DFT results

crystal; space group; functional; ΔHf [eV/atom]; experimental value
TiRu; Cmmm; DFT-PBEsol; -0.4; TiRu (Pm-3m): formation enthalpy -154 kJ/mol (calorimetry)
TaPt2S3Se3; Cm; r²SCAN+D3(BJ); -0.6; -